formula	space group	system	lab value	method	remark	result
InGaSe2	P-6m2	-	-	PBE+D3(BJ)	without LO-TO splitting	highest phonon wavenumber at q = 0 (without LO–TO splitting) 296 cm-1
CdZnNbVO7	P1	-3% (001) biaxial strain, out-of-plane dimension fixed	-	PBEsol0	-	calculated E_g 5.14 eV
dhcp aluminium	-	starting from the P63/mmc structure	Al (Fm-3m): shear modulus 26.5 GPa (isotropic-solid value), Young's modulus 69 GPa (wire)	EAM (force field)	-	G_H 25.16 GPa; polycrystalline Young's modulus (Hill) 67.61 GPa; energy relative to the face-centred cubic (fcc) structure 16.14 meV per atom
clinoenstatite-type magnesium metagermanate	-	+1.2% uniaxial deformation along [001]	-	DFT-PBEsol	-	CBM effective mass 0.34 mₑ
inverse perovskite Ba3PbO	Pm-3m	-	volume 32.54 Å³/atom (diffraction)	PET-MAD-S 1.6 (machine-learned potential)	-	volume per atom 32.9 Å3/atom
CoCu	P63/mmc	+0.8% uniaxial deformation along [1-100]	-	DFT-PBE	-	magnetic moment 0.77 μB/atom
CdI2-type hafnium(IV) selenide	-	shear strain of +1.5% between the [11-20] and [0001] directions	unstrained HfSe2 (1T, P-3m1): smallest direct gap 2.02 eV (reflectivity)	B3PW91	-	calculated minimum direct band gap 2.559 eV
Sn2GeSiO8	Pm	+3% biaxial strain in the (001) plane	-	DFT-PBEsol	-	volume per atom 10.6 Å3/atom
InGaPSb	R3m	-	-	PBE+D3(BJ)	-	bulk modulus B 57 GPa
TaNbN	P3m1	lattice parameters set to TaNbC values	-	LDA (VWN)	-	density of states N(E) averaged over approximately E_F ± 0.2 eV 0.442 states/eV per atom; average band velocity magnitude at E_F 5.814 10⁵ m/s
CoNiSi2	P4/mmm	-3.6% (100) biaxial strain	-	SCAN	-	density of states N(E) averaged over approximately E_F ± 0.2 eV 0.516 states/eV per atom; total energy per atom referenced to zero strain 16.02 meV per atom; half-trace of the in-plane stress tensor (compression negative) -4.999 GPa
Sn3S5Se	P3m1	-2.25% (0001) biaxial strain	-	DFT (LDA)	-	m_h* (harmonic average over directions) 0.481 mₑ; total energy per atom referenced to zero strain 11.06 meV per atom; half-trace of the in-plane stress tensor (compression negative) -3.717 GPa
KSn2Cl5	I4/mcm	at 1 GPa	-	PET-OMAD-S (machine-learned potential)	-	volume per atom 25.1 Å3/atom
SiGe	Pmma	-1.2% (100) biaxial strain	Si0.5Ge0.5 (diamond-type random alloy, Fd-3m): highest zone-centre phonon 490 cm⁻¹ (film, 300 K, Raman scattering)	GFN1-xTB (tight binding)	without LO-TO splitting	highest phonon wavenumber at q = 0 (without LO–TO splitting) 441 cm-1
ZrNi	P4/mmm	at 7.5 GPa	-	EAM (force field)	-	enthalpy difference with respect to the P4/nmm structure -145.8 meV per atom
SnZnS2	P4mm	-	-	DFT (LDA)	-	density of states N(E) averaged over approximately E_F ± 0.2 eV 0.196 states/eV per atom; average band velocity magnitude at E_F 4.297 10⁵ m/s
CdSnSSe	P4/mmm	-	-	DFT (LDA)	-	volume per atom 22.5 Å3/atom
YScSi2O7	C2	-	-	DFT-PBE	-	calculated E_g 4.71 eV
LiBiSe2	R-3m	-	-	DFT-PBEsol	-	mass density 6.630 g/cc; average nearest-neighbor distance ⟨d_NN⟩ 2.829 Å; unit-cell parameter a 4.080 Å; c-axis length 19.49 Å; mean bond length between the Li site and its 6 nearest neighbours 2.796 Å
ZrWO5	Pm	-1% (001) biaxial strain	-	GLLB-SC	doubtful	CBM effective mass 0.89 mₑ
Ti2CN	R-3m	+2% biaxial strain in the (0001) plane	-	GFN1-xTB (tight binding)	-	volume per atom 9.7 Å3/atom
AlWMo2	P2/m	+1.6% biaxial strain in the (100) plane, other dimensions held	-	DFT-PBE	-	density of states N(E) averaged over approximately E_F ± 0.2 eV 0.694 states/eV per atom; average band velocity magnitude at E_F 4.058 10⁵ m/s
Cd8Se3Te5	Pm	Pm chemical order, 50% hetero-pairs	-	DFT-HSE06	-	calculated E_g 1.26 eV
purple plague (AuAl2)	Fm-3m	-	a = 6.012 Å (fluorite), density 7.71 g/cm³ (fcc, X-ray density from lattice constant)	DFT-PBEsol	-	unit-cell parameter a 6.001 Å; mass density 7.711 g/cc; average nearest-neighbor distance ⟨d_NN⟩ 2.599 Å; minimum first-shell distance around Au 2.599 Å; first-shell Au bond distance (max.) 2.599 Å